DFT results

Tl2InI3 (Cmmm, orthorhombic)
functional: DFT-PBEsol
calculated direct gap E_g,dir: 1.241 eV

tetragonal lithium indate, +2% uniaxial strain along [001]
functional: DFT-PBEsol
calculated direct gap E_g,dir: 2.509 eV

SnAl2HfO6 (P4/mmm), at 6 GPa
functional: HSE06@PBE
calculated direct gap E_g,dir: 3.169 eV

LiTl2InF6 (Fm-3m, cubic), +1% uniaxial strain along [001]
functional: DFT-PBEsol
calculated direct gap E_g,dir: 3.954 eV

Cs2TaNbO6 (Pmm2, orthorhombic)
functional: SCAN
calculated direct gap E_g,dir: 3.108 eV

dimagnesium silicate (Mg2SiO4) (P-3m1, trigonal), +1% uniaxial strain along [0001]
functional: DFT-PBEsol
calculated direct gap E_g,dir: 4.613 eV
lab value: unstrained Mg2SiO4 (forsterite, Pnma): band gap = 8.8 eV

cubic strontium titanium oxide (Pm-3m, cubic), +3% biaxial strain in the (001) plane, other dimensions held
functional: DFT-HSE06
calculated direct gap E_g,dir: 3.466 eV
lab value: unstrained SrTiO3 (cubic perovskite, Pm-3m): smallest direct gap = 3.75 eV

zinc-blende indium(III) phosphide (F-43m, cubic), +1.2% shear strain between [110] and [001]
functional: GW (G0W0 from PBE)
calculated direct gap E_g,dir: 0.987 eV
lab value: unstrained InP (sphalerite, F-43m): band gap = 1.35 eV (at Γ)

zinc silicon nitride (ZnSiN2) (P3m1, trigonal)
functional: DFT-PBE
calculated direct gap E_g,dir: 0.785 eV

cubic perovskite lanthanum aluminum oxide, -4.5% uniaxial strain along [111], other dimensions held
functional: DFT (LDA)
calculated direct gap E_g,dir: 3.263 eV
lab value: unstrained LaAlO3 (perovskite, R-3c): band gap = 5.6 eV

Mg3Pb5S7Se (R3m, rhombohedral), +1.6% biaxial strain in the (0001) plane, other dimensions held
functional: PBE0
calculated direct gap E_g,dir: 1.812 eV

β-GaS (P63/mmc), +1.6% biaxial strain in the (0001) plane, other dimensions held
functional: HSE06@PBE
calculated direct gap E_g,dir: 2.166 eV
lab value: unstrained GaS (P63/mmc): smallest direct gap = 2.83 eV (single crystal, 298 K, peak position, possibly excitonic, reflection peak)

Hg2SSe (P3m1, trigonal), -1% uniaxial strain along [0001]
functional: PBE0
calculated direct gap E_g,dir: 0.517 eV

Li3NbS4 (P-43m), +1.5% biaxial strain in the (001) plane
functional: HSE06@PBE
calculated direct gap E_g,dir: 4.346 eV

Ge2Bi2STe4 (Cm, monoclinic)
functional: DFT (LDA)
calculated direct gap E_g,dir: 0.553 eV

h-scandium mononitride
functional: GW (G0W0 from LDA)
calculated direct gap E_g,dir: 2.312 eV
lab value: ScN (rock-salt, Fm-3m): smallest direct gap = 2.1 eV

ScGaN2 (P3m1, trigonal)
functional: mBJ
calculated direct gap E_g,dir: 3.376 eV

CaGa2As2 (P2_1/c, monoclinic)
functional: PBE+D3(BJ)
calculated direct gap E_g,dir: 1.187 eV

GaAl3N4 (P-43m, cubic), at 4 GPa
functional: DFT-HSE06
calculated direct gap E_g,dir: 4.667 eV
lab value: Al0.75Ga0.25N (alloy, wurtzite, P63mc): band gap = 5.25 eV (film, 300 K, deep-UV photoluminescence)

α-trisilicon tetranitride (P31c, trigonal)
functional: PBE+D4
calculated direct gap E_g,dir: 4.775 eV
lab value: optical gap = 5.6 eV (powder, diffuse reflectance edge)

AlBN2 (Cm), at 12 GPa
functional: DFT (LDA)
calculated direct gap E_g,dir: 2.393 eV

Mg2ZnO3 (P-3m1, trigonal), +0.8% uniaxial strain along [1-100]
functional: HSE06@PBE
calculated direct gap E_g,dir: 5.073 eV

Ba3Lu2S6 (I4/mmm)
functional: DFT-PBEsol
calculated direct gap E_g,dir: 1.381 eV

O3-NaCoO2 (R-3m), +1.6% uniaxial strain along [1-100]
functional: DFT-r2SCAN
calculated direct gap E_g,dir: 1.797 eV